| compound | space group | system | functional | result | experiment |
|---|---|---|---|---|---|
| BaSrZr2O6 | I-42m, #121 | - | rigid-ion Morse (force field) | bulk modulus B 158 GPa | - |
| Ge2SiN4 | Cc, #9 | neutral Ge antisite on the Si site (Ge_Si), relative to the pure elements, supercell of 28 atoms | DFT (PBEsol) | defect formation energy 2.32 eV | - |
| rhombohedral molybdenum(IV) selenide | - | neutral Mo self-interstitial (Mo_i), supercell of 36 atoms | HSEsol | calculated widest gap in the density of states around EF 0.399 eV; calculated HOMO-LUMO gap 0.392 eV | MoSe2 (R3m): optical gap 1.54 eV (nanostructure, 1 layer, photoluminescence) |
| ordered Mg0.5Cd0.5Se | P3m1, #156 | - | PBE+D3 | calculated bandgap 1.31 eV | - |
| Al2CTe | R3m | - | SevenNet-0 (machine-learned potential) | elastic stiffness constant C44 10.82 GPa | - |
| GeSi3C3Sn | P3m1 | (11-20) surface, 6.8 Å film | DFT (PBE) | ⟨dNN⟩ 1.939 Å; distance between the top and bottom atomic planes of the slab 6.887 Å; smallest interatomic separation 1.779 Å | - |
| LiZn | - | slab model of the (111) surface, ≈14 Å thick, Li → Cu substitution at the outermost Li sites | DFT (PBE) | vacuum work function 4.29 eV | - |
| CrF2 | P21/c | (001) surface, 11.8 Å film | RPBE | vacuum work function 4.22 eV | - |